First-principles data

FeTaTe3 in P21/m
functional: r²SCAN+rVV10
remark: without scattering by spins
lattice thermal conductivity along a at 300 K by the Boltzmann equation in r2SCAN: 1.58 W/(m K)
lattice thermal conductivity along b at 300 K by the Boltzmann equation in r2SCAN: 7.48 W/(m K)
lattice thermal conductivity along c at 300 K by the Boltzmann equation in r2SCAN: 4.66 W/(m K)
mean lattice thermal conductivity with one isotope of each element at 300 K by the Boltzmann equation in r2SCAN: 4.44 W/(m K)
lattice thermal conductivity in its best direction at 300 K by the Boltzmann equation in r2SCAN: 7.48 W/(m K)

SbS in P-3m1, temperature: 300, doping: 20
functional: a constant relaxation time in r²SCAN with spin-orbit coupling
Seebeck coefficient with 10²⁰ electrons per cm³ at 300 K from the bands alone: -42 μV/K
Seebeck coefficient with 10²⁰ holes per cm³ at 300 K from the bands alone: 47 μV/K

Mg3TiSn2N6 in Pmc21
functional: hybrid DFT (HSE06)
calculated least direct gap: 2.95 eV

LiNbO3 in Pna21
functional: DFT (r2SCAN)
shear modulus: 60 GPa
Young's modulus: 140 GPa
experiment: LiNbO3 (R3c): shear modulus 68 GPa, Young's modulus 170 GPa

SbSe in P-3m1
functional: r²SCAN+D4
net magnetic moment: 0.00 μB per atom

Ba₃ZnSb₂O₉ in P3̄m1, No. 164
functional: DFT (r2SCAN)
calculated least direct gap: 1.13 eV

LaNb₃O₆ in P6₃/mcm, No. 193
functional: hybrid DFT (HSE06)
calculated least direct gap: 2.15 eV
calculated band gap with spin-orbit coupling: 2.10 eV
density: 6.34 g/cm³
energy above competing phases: -62 meV/atom

Ti3MnB8 in P6/mmm
functional: r²SCAN, Reuss's bound at 300 K
Reuss bulk modulus at 300 K by r2SCAN: 231.6 GPa

MgBeS₂ in I4̄2d, No. 122
functional: DFT (r2SCAN)
bulk modulus: 76 GPa

GeS₂ in P4₂/nmc, No. 137
functional: TASK
calculated excess of the least direct gap over the band gap in TASK: 0.23 eV

Sn₂OIF in Cccm, No. 66, temperature: 400
functional: PET-MAD, by classical dynamics at 300 K
linear thermal expansion at 300 K in dynamics under a universal potential: 35.0 10⁻⁶/K

Ge₃Se₂S in Pnma, No. 62
functional: r²SCAN+rVV10
net magnetic moment: 0.00 μB per atom

NaInSb₄ in Pnma, No. 62, temperature: 600, bands: hse06, carriers: electrons, doping: 19
functional: strained cells' levels (r²SCAN, without spin-orbit coupling)
electrons' deformation potential: 3.4 eV

NaCa₂N in P3̄m1, No. 164
functional: r²SCAN+rVV10
volume: 26.6 Å³ per atom

VO in Cmcm, No. 63
functional: r²SCAN+U
energy above competing phases: 19 meV/atom

CuNi₈F₂₄ in P1, No. 1
functional: DFT (r2SCAN)
bulk modulus: 59 GPa

LiInSb₄ in F222, No. 22
functional: r²SCAN+rVV10
density: 5.43 g/cm³
energy above competing phases: 44 meV/atom
cohesive energy: 2.75 eV/atom

Ba2BiNbO6 in C2/m, no spin
functional: hybrid DFT (HSE06)
calculated band gap: 3.11 eV
experiment: Ba2BiNbO6 (double perovskite, R-3): band gap 2.8 eV (film, 300 K, UV-vis-NIR absorption)

KScSiS₄ in C2/m, No. 12
functional: HSEsol
volume: 24.1 Å³ per atom

La₂Lu(BO₃)₃ in P2₁/c, No. 14, (1 1 1̄) face
functional: DFT (r2SCAN)
remark: perhaps lowered by a distortion
surface energy: 0.91 J/m²

FeCu₃Al₆ in P3̄m1, No. 164
functional: DFT (r2SCAN)
largest atomic moment: 1.34 μB
magnetisation: 0.08 T
size of the spin polarisation at Fermi level: 15 %
lead of parallel spins over the best other order: 9 meV per magnetic atom

PbZrO₃ in Pbam, No. 55
functional: DFT (r2SCAN)
shear modulus: 69 GPa
Young's modulus: 176 GPa

KVCl₆ in I4̄, No. 82, (1 0 3) face
functional: r²SCAN+rVV10
remark: may be polar
surface energy: 0.20 J/m²

ilmenite-type ZnMnO₃, (0001) face
functional: r²SCAN+U
surface energy: 0.65 J/m²